First-principles data

Calculations on TiAl2 (Fm-3m) with DFT (PBE) yield a density of states within about 0.2 eV of the Fermi energy of 0.676 states/eV per atom and a ⟨vF⟩ of 4.240 10⁵ m/s. With PBE+U, we obtain for NaMnNiF6 (C2/c) a cell parameter a of 5.243 Å, a lattice constant b of 9.180 Å, a lattice parameter c of 9.082 Å and a β angle of the conventional unit cell of 91.00 °. Calculations on a freestanding sheet of B2PN with DFT (r2SCAN) yield a lowest zone-centre optic mode frequency (negative when imaginary) of 102.1 cm⁻¹. Calculations on Cd8SSeTe6 (Pmm2) (+0.5% biaxial strain parallel to (100)) with HSE06@PBE yield a theoretical min. direct gap of 1.097 eV. With DFT (PBE), we obtain for Ru2NbVN4 (Cm) a cell parameter a of 5.756 Å, a lattice constant b of 5.548 Å, a lattice parameter c of 5.692 Å, a ρ_calc of 8.325 g/cc, a mean nearest-neighbour distance of 2.061 Å and a β angle of the conventional unit cell of 118.1 °. With HSE06@PBE, we obtain for YGa2AlN4 (Pm) a theoretical min. direct gap of 3.044 eV. Calculations on In5BN6 (P31m) with PBE0 yield a theoretical min. direct gap of 1.821 eV. Calculations on T′-La2PdO4 (I4/mmm) (at 4 GPa) with DFT (PBE) (remark: doubtful) yield a density of states within about 0.2 eV of the Fermi energy of 0.339 states/eV per atom. Calculations on SrBaNb2O6 (P4/mmm) with DFT (PBEsol) yield a cell volume per atom of 13.5 A^3/atom. With DFT (LDA), we obtain for lead(II) titanate (PbTiO3) (R3m) (+2% strain along [0001], no Poisson relaxation) a theoretical Eg of 2.16 eV. With revPBE, we obtain for NbWC2 (Pmmm) (under 3 GPa pressure) a density of states within about 0.2 eV of the Fermi energy of 0.606 states/eV per atom and a ⟨vF⟩ of 4.740 10⁵ m/s. With DFT (PBE), we obtain for Ga2Al4AsPSb4 (P3m1) (-1.6% biaxial strain parallel to (0001)) a strain energy Es of 5.606 meV per atom and a mean in-plane stress (negative in compression) of -2.056 GPa. Calculations on La3Ge2N3O4 (I-4m2) with DFT (PBE) yield a ρ_calc of 7.121 g/cc, a mean nearest-neighbour distance of 2.146 Å, a cell parameter a of 3.842 Å, a lattice parameter c of 21.10 Å and an average distance from the Ge site to its 5 nearest neighbors of 1.926 Å. With PBE+D3(BJ), we obtain for In2GaAlSb4 (P-4m2) (+2% axial strain in the [001] direction) (remark: doubtful: the gap is so narrow that the bands may be crossed or inverted) a theoretical Eg of 0.04 eV. Calculations on Cu2InScO4 (P2/m) with DFT (PBEsol) (remark: doubtful) yield a harmonic average of the effective mass of holes over crystal directions of 3.899 m_0. As measured, unstrained GeFe2O4 (Fd-3m) has an ordered moment of 4.05 μB (for Fe, 1.8 K, neutron powder diffraction). With DFT (PBEsol), we obtain for spinel GeFe2O4 ((110) biaxial strain, ε∥ = +2.4%, ε⊥ = 0) a density of states within about 0.4 eV of the Fermi energy of 0.490 states/eV per atom, a degree of spin polarisation around EF of -98.50 %, a maximum site-projected spin moment of 3.588 μ_B and a mean in-plane stress (negative in compression) of 9.096 GPa. Measurements on MgNiFe4O8 (alloy, Fd-3m) find a band gap of 1.85 eV (nanostructure, diffuse reflectance). Calculations on MgNiFe4O8 (R3m) with DFT (r2SCAN) yield a theoretical Eg of 0.67 eV. With DFT (PBE), we obtain for SnGeSSe3 (P3m1) (-2.4% biaxial strain in the (0001) plane, other dimensions held) a theoretical Eg of 0.00 eV. Calculations on MnNbPSb (P3m1) (under 2 GPa pressure) with AM05 yield a theoretical Eg of 0.00 eV. Calculations on a freestanding sheet of CdSiSeTe2 (uniaxial strain of -0.5% in the sheet plane, transverse to the shortest primitive vector) with DFT (PBE) yield a mean nearest-neighbour distance of 2.777 Å, a thickness between the outermost atoms of 6.870 Å, a minimum first-shell coordination distance d_min of Cd of 2.917 Å, a d_max from Cd to its first coordination shell of 2.925 Å and an in-plane transverse strain of 0.339 %. With DFT (PBE), we obtain for Tm4Mn12Ge (Im-3m) a cell volume per atom of 16.4 A^3/atom. With GFN1-xTB (tight binding), we obtain for SnSi4C5 (P3m1) (+1.6% biaxial strain parallel to (0001)) (remark: without LO-TO splitting) a highest-frequency Γ mode without LO–TO splitting of 849 cm⁻¹. Calculations on Ti2NbN3 (C2/m) (+1.2% shear deformation between [010] and [100]) with revPBE yield a density of states within about 0.4 eV of the Fermi energy of 0.420 states/eV per atom. Calculations on HfSSe (P3m1) (+0.5% biaxial strain parallel to (0001)) with PBE+D3(BJ) (remark: without LO-TO splitting) yield a highest-frequency Γ mode without LO–TO splitting of 302 cm⁻¹. With r²SCAN+rVV10, we obtain for Y4Sb2Te3 (P-43m) (at 4 GPa) a theoretical Eg of 0.00 eV. Calculations on PdGeAs (F-43m) with DFT (PBE) yield a cell volume per atom of 19.3 A^3/atom. Calculations on In4AlGaSe3S3 (Cm) (+1% biaxial strain in the (001) plane) with HSE06@PBE yield a theoretical Eg of 1.82 eV. Calculations on Hg3Zn5Se8 (Pm) (+1% biaxial strain parallel to (001)) with Stillinger-Weber (force field) yield a cell volume per atom of 24.9 A^3/atom. With DFT (PBEsol), we obtain for Pt3Hg3ZnSn (Pmm2) a density of states within about 0.2 eV of the Fermi energy of 0.318 states/eV per atom. With DFT (LDA), we obtain for SrCuP (P6_3/mmc) a cell volume per atom of 19.5 A^3/atom. With SevenNet-l3i5 (machine-learned potential), we obtain for Pb2ZrSnO6 (Pmm2) a lowest zone-centre optic mode frequency (negative when imaginary) of -60.76 cm⁻¹. Calculations on CdB4Si (Pmmm) with PET-MAD-S 1.6 (machine-learned potential) yield a VRH shear modulus G of 46.35 GPa, a VRH Young's modulus of 125.8 GPa, a Poisson's ratio (Hill) of 0.357, a longitudinal sound speed in the polycrystalline material of 6.464 km/s, a vt (polycrystal) of 3.044 km/s and a θD from elastic constants of 470.8 K.